DFT results

crystal & symmetry & system & theory & remark & result & experiment \\
\hline
CdMg2O5Zn2 & R3m & -1.5% uniaxial strain along [0001] & PET-OMAD-S (machine-learned potential) & - & total energy per atom referenced to zero strain 1.468 meV atom⁻¹; uniaxial tensile stress (negative in compression) -2.404 GPa & - \\
Cl2CoF2Ni & Cmmm & - & LDA & - & formation energy per atom -1.21 eV/atom & - \\
Al2LuO6Sc & Pmma & at 4 GPa & PBEsol & - & effective mass of electrons 1.40 m_e & - \\
NaBeSb & P63/mmc & -0.8% biaxial strain in the (0001) plane & r2SCAN & - & total energy per atom referenced to zero strain 1.689 meV atom⁻¹; avg. in-plane stress (+ = tension) -1.311 GPa & - \\
Al2TiV & P4/mmm & - & PBE & - & density of states within about 0.2 eV of the Fermi energy 0.781 states/eV per atom; mean Fermi speed 3.657 10⁵ m/s & - \\
AgAs2CuSe2 & Pmn21 & - & PBE & - & atomic volume 24.2 Å³/atom & - \\
CsCl-type cesium iodide & - & - & PBE0@PBE & - & calculated lowest direct band-gap energy E_dir 5.460 eV & band gap = 6.2 eV \\
Ga4NP3 & P-4m2 & +2.25% shear strain between [100] and [001] & r2SCAN & - & lowest q = 0 optical phonon frequency ν_opt (minus sign if imaginary) 89.65 cm⁻¹ & - \\
RbKCl2 & P4/mmm & +1.5% uniaxial strain along [100] & PBE & - & atomic volume 35.4 Å³/atom & - \\
Hf2ZrSe6 & P-3m1 & +1.6% biaxial strain in the (0001) plane, other dimensions held & HSE06@PBE & - & calculated lowest direct band-gap energy E_dir 1.976 eV & - \\
A15 SnTa3 & - & - & MACE-MPA-0 (machine-learned potential) & - & formation energy per atom -0.07 eV/atom & - \\
CaMg2Sb2 & P-3m1 & +1.5% biaxial strain in the (0001) plane & MS2 & - & total energy per atom referenced to zero strain 3.578 meV atom⁻¹; avg. in-plane stress (+ = tension) 1.361 GPa & - \\
ordered SnSe0.5Te0.5 & P4/mmm & +0.75% biaxial strain in the (100) plane & r2SCAN & - & lattice constant c 6.263 Å; theoretical density 6.106 g cm⁻³; average nearest-neighbor distance ⟨d_NN⟩ 3.105 Å; shortest center-to-vertex distance in the Sn coordination polyhedron 3.105 Å; maximum first-shell bond length around tin 3.132 Å; perpendicular strain ε_⊥ along the (100) normal -0.498 % & - \\
ordered InSe0.5S0.5 & P63mc & - & HSE06 & - & calculated lowest direct band-gap energy E_dir 1.396 eV & - \\
BaTiO3 (barium titanate) & C2221 & +0.8% biaxial strain in the (001) plane & PET-OMAD-S+D3(BJ) (machine-learned potential) & - & atomic volume 12.9 Å³/atom & unstrained BaTiO3 (R3m): volume = 12.83 Å³/atom (diffraction) \\
Al2As6In5P & Imm2 & -1.5% biaxial strain in the (001) plane, other dimensions held & PBE & - & effective mass of electrons 0.04 m_e & - \\
Ge3SiC2 & P3m1 & - & LDA & - & atomic volume 14.6 Å³/atom & - \\
IrMn6Pd & P-6m2 & - & PBEsol & - & density of states within about 0.2 eV of the Fermi energy 0.757 states/eV per atom & - \\
TiO2 (titanium dioxide) & C2221 & - & HSEsol & - & calculated electronic band gap 4.82 eV & TiO2 (phase not stated): band gap = 3.01 eV \\
RuTi & Pm-3m & - & LDA & - & atomic volume 13.8 Å³/atom & volume = 14.42 Å³/atom (diffraction) \\
As2Ga3P & P3m1 & -0.75% biaxial strain in the (0001) plane & GW (G0W0@PBEsol) & - & calculated lowest direct band-gap energy E_dir 1.289 eV & - \\
HfSe2 (hafnium diselenide) & - & 2D sheet, on the lattice of HfS2 & HSE06 & - & valence band maximum below the vacuum level 5.71 eV & - \\
Na2MnP2O7 (sodium manganese pyrophosphate) & Imma & - & PBE+U & - & formation energy per atom -2.56 eV/atom & - \\
Lu2O6ScY & R3 & -1% biaxial strain in the (11-20) plane & PBEsol & - & calculated electronic band gap 4.04 eV & - \\
In2NP & P3m1 & - & PBE+D3 & - & density of states within about 0.2 eV of the Fermi energy 0.127 states/eV per atom & - \\
ordered Zr0.4Ti0.6N & I4/mmm & - & revPBE & - & density of states within about 0.2 eV of the Fermi energy 0.418 states/eV per atom & - \\
Ga2Ge2Te5 & P-3m1 & -1.2% biaxial strain in the (0001) plane & rVV10 & doubtful: the k-mesh, or the interpolation on it, may be too coarse & density of states within about 0.2 eV of the Fermi energy 0.471 states/eV per atom & - \\
GeSi3C4 & Pmm2 & - & rev-vdW-DF2 & - & atomic volume 11.4 Å³/atom & - \\
GaN4Sc2Y & I4/mmm & - & SevenNet-l3i5 (machine-learned potential) & - & c44 114.2 GPa; polycrystalline Poisson's ratio ν (Hill average) 0.256; longitudinal wave velocity of the polycrystalline aggregate 8.005 km/s; transverse wave speed c_T in a polycrystalline solid 4.587 km/s; Debye temperature (elastic) 661.7 K & - \\
NiRuSi2 & P21 & - & PBE & - & bulk modulus B_0 210 GPa & - \\
Al2GaN3 & Immm & +1% biaxial strain in the (001) plane & SevenNet-l3i5+D3(BJ) (machine-learned potential) & - & atomic volume 8.8 Å³/atom & - \\
NaPSe2 & C2/m & - & PBE & - & atomic volume 28.2 Å³/atom & - \\